Calculated properties

* triclinic Al23VTe12S24 (P1, No. 1): DFT-r2SCAN cell volume per atom 25.9 Å³/atom
* orthorhombic Co3Pt4Si (Cmmm, No. 65): DFT-r2SCAN cell volume per atom 13.9 Å³/atom
* orthorhombic Y2Ni4Al3 (Cmce, No. 64): DFT-r2SCAN cell volume per atom 15.7 Å³/atom
* triclinic Fe2W2MoO12 (P-1, No. 2): r2SCAN+U cell volume per atom 17.2 Å³/atom
* orthorhombic Cs2La6Au3Te12 (Cmcm, No. 63): DFT-r2SCAN cell volume per atom 38.5 Å³/atom
* monoclinic Ga(NH2)F2 (Cc, No. 9): vdW-DF3-opt2 cell volume per atom 9.0 Å³/atom
* tetragonal ZnGeP2 (P-4m2, No. 115): DFT-r2SCAN cell volume per atom 19.9 Å³/atom [experiment: ZnGeP2 (I-42d): volume = 20.05 Å³/atom (diffraction)]
* Ir4Si3Te (P21/c): DFT-r2SCAN cell volume per atom 16.9 Å³/atom
* tetragonal Ta2Ir8Si (P4/mmm, No. 123): DFT-r2SCAN cell volume per atom 14.8 Å³/atom
* tetragonal Th2GeO2S (P4/nmm, No. 129): DFT-r2SCAN cell volume per atom 19.0 Å³/atom
* monoclinic LuBi3O6 (P2_1/m, No. 11): r2SCAN+U cell volume per atom 16.8 Å³/atom
* trigonal CaNi2O2 (P-3m1, No. 164): DFT-r2SCAN cell volume per atom 11.6 Å³/atom